{"compound": "AlGeTe3", "space_group": "P-31m", "method": "DFT-HSE06", "calculated bandgap [eV]": 1.7}
{"compound": "Al4Co", "space_group": "Cmmm", "system": "point defect F_{i}", "method": "DFT-r2SCAN", "ΔV_rel(F_i) [Å3]": 9.5, "change in the cell's net magnetic moment due to a single fluorine interstitial [Bohr magnetons]": 0.00}
{"compound": "(010)-oriented Be2ZnTe3 surface", "space_group": "Cc", "method": "DFT-r2SCAN", "VBM depth below vacuum [eV]": 5.4}
{"compound": "YGeO", "space_group": "P4/nmm", "method": "DFT-r2SCAN", "V/N [A^3/atom]": 18}
{"compound": "Pr3GeCl3", "space_group": "I4132", "method": "r2SCAN+rVV10", "density ρ [g/cm³]": 4.95, "decomposition energy ΔEd (compound minus competing phases) [meV atom⁻¹]": -32, "total density of states (TDOS) at EF [per eV per atom]": 0.30}
{"compound": "Ir2MoTi3", "space_group": "P-3m1", "method": "DFT-r2SCAN", "magnetization M [μ_B/atom]": 0.0}
{"compound": "SnSr4N4", "space_group": "P-1", "method": "DFT-r2SCAN", "shear modulus of elasticity [GPa]": 34, "Young's modulus [GPa]": 88}
{"compound": "(010)-oriented M-terbium orthotantalate surface", "method": "DFT-r2SCAN", "surface formation energy [J/m2]": 0.8}
{"compound": "Cu4S3I", "space_group": "Pmn21", "method": "r2SCAN+rVV10", "E_form [eV/atom]": -0.2}
{"compound": "ilmenite cobalt metatitanate", "method": "DFT-r2SCAN", "magnetization M [μ_B/atom]": 0.0}
{"compound": "ZnCu2SiTe2Se2", "space_group": "P1", "method": "HSE06+D3", "calculated minimum direct energy gap [eV]": 1.91, "calculated Eg (with SOC) [eV]": 1.77, "density ρ [g/cm³]": 5.74, "decomposition energy ΔEd (compound minus competing phases) [meV atom⁻¹]": 11}
{"compound": "Ga15Ag16SbTe8S24", "space_group": "P1", "method": "r2SCANh", "calculated bandgap [eV]": 1.8}
{"compound": "(11-21)-oriented Zn3Pd2Sr surface", "space_group": "P6/mmm", "method": "DFT-r2SCAN", "remark": "on (11−21), S next to Sr and Zn, H to Pd and Zn", "DFT-r2SCAN energy of side-by-side H2S dissociation products [eV]": -1.43}
{"compound": "ZrHfC", "space_group": "C2/m", "method": "DFT-r2SCAN", "V/N [A^3/atom]": 17}
{"compound": "ordered In0.75Al0.25P", "space_group": "P-43m", "system": "point defect Fe_{Al}", "method": "the study of a defect (r2SCAN, against HSE06's band edges)", "defect formation enthalpy at mid-gap EF under the growth conditions most favourable to the defect [eV]": 1.47}
{"compound": "TcSn7Ag16Te8S16", "space_group": "Fmm2", "method": "r2SCAN+rVV10", "E_form [eV/atom]": -0.2}
{"compound": "(11-20)-oriented Al5Fe12Dy2 surface", "space_group": "R3m", "method": "DFT-r2SCAN", "surface formation energy [J/m2]": 1.9}
{"compound": "(110)-oriented CuNi3 surface", "space_group": "Pm-3m", "method": "DFT-r2SCAN", "surface formation energy [J/m2]": 2.3}
{"compound": "yttrium tetraboride", "space_group": "P4/mbm", "method": "r2SCAN, quasi-harmonic to first order", "mean linear thermal expansion coefficient at room temperature from r2SCAN [10⁻⁶/K]": 5.5, "average linear thermal expansion coefficient from 300 to 1000 K calculated with r2SCAN [10⁻⁶/K]": 7.6, "r2SCAN-calculated mean Grüneisen constant at room temperature": 1.25, "isochoric temperature derivative of pressure at room temperature from r2SCAN [MPa/K]": 2.93, "expt.": "linear thermal expansion coefficient = 7.68 10⁻⁶/K (293 to 1273 K)"}
{"compound": "Cu10Sn3", "space_group": "P63/m", "system": "(10-10) surface", "method": "the study of adsorption in BEEF-vdW (on RPBE's structures)", "BEEF-vdW ensemble spread of the H* binding energy [eV]": 0.08}
{"compound": "tetragonal dibarium magnesium disilicate", "method": "HSE06 (on a learned potential's structures, which DFT didn't relax again where its forces were small, with any size correction from that potential's own relaxations, and in HSE06's lattice)", "HSE06 migration barrier of interstitial Cu along the lowest-energy path [eV]": 0.379}
{"compound": "GaCdCuS3", "space_group": "Cm", "method": "HSE06 with spin-orbit coupling where it matters, averaged at 300 K, over all directions", "HSE06 mean hole effective mass mh* [m_e]": 0.69}
{"compound": "Ca3Ti2O7", "space_group": "Cmc21", "method": "DD-RSH-CAM", "calculated bandgap [eV]": 5.3, "expt.": "band gap = 3.94 eV (single crystal, 300 K, optical absorption)"}
{"compound": "Mo2TaO6", "space_group": "P42/mnm", "method": "DFT-r2SCAN", "site magnetic moment (max.) [Bohr magnetons]": 1.00, "magnetisation μ0M [T]": 0.00, "Fermi-level spin polarization magnitude [%]": 0.00, "energy gain of the FM state over the most stable alternative spin configuration [meV per magnetic atom]": -71}
{"compound": "HfGa", "space_group": "Pbcm", "system": "interstitial O", "method": "DFT-r2SCAN", "binding energy of an extra oxygen atom to the host lattice [eV]": 3.33, "ΔV_rel(O_i) [Å3]": 10.2, "change in the cell's net magnetic moment due to a single oxygen interstitial [Bohr magnetons]": 0.00}
{"compound": "tetragonal zircon bismuth orthovanadate", "space_group": "I41/amd", "method": "r2SCAN+rVV10", "elongation of the crystal's equilibrium form": 1.15, "flatness of the minimum-surface-energy crystal shape": 1, "percentage area of the main crystallographic form in the equilibrium habit [%]": 48, "average surface energy γ_avg of the Wulff particle [J/m2]": 0.58, "E_form (5 nm NP) [eV/atom]": -2.087, "sphericity of the Wulff shape": 0.90}
{"compound": "Zn15PdO16", "space_group": "P1", "method": "DFT-r2SCAN", "density ρ [g/cm³]": 5.83, "decomposition energy ΔEd (compound minus competing phases) [meV atom⁻¹]": 68, "cohesive energy of the solid [eV/atom]": 3.74}
{"compound": "BiAg3Te4", "space_group": "P-1", "method": "r2SCAN+rVV10", "compression modulus [GPa]": 47}
{"compound": "Zn3P2S8", "space_group": "C2", "method": "DFT-r2SCAN", "shear modulus of elasticity [GPa]": 12, "Young's modulus [GPa]": 31}
{"compound": "SbSiTe3", "space_group": "R-3", "method": "r2SCAN+rVV10, quasi-harmonic to first order", "coefficient of linear thermal expansion parallel to c at room temperature from DFT with the r2SCAN functional [10⁻⁶/K]": 15.6}
{"compound": "TiNiNa2O4", "space_group": "P2/m", "method": "r2SCAN+U", "calculated minimum direct energy gap [eV]": 2.25}
{"compound": "Mg2Ge3O8", "space_group": "P4332", "method": "DFT-r2SCAN", "self-trapping energy EST of a hole [eV]": 0.897, "depth of the in-gap state of the self-trapped hole [eV]": 2.23}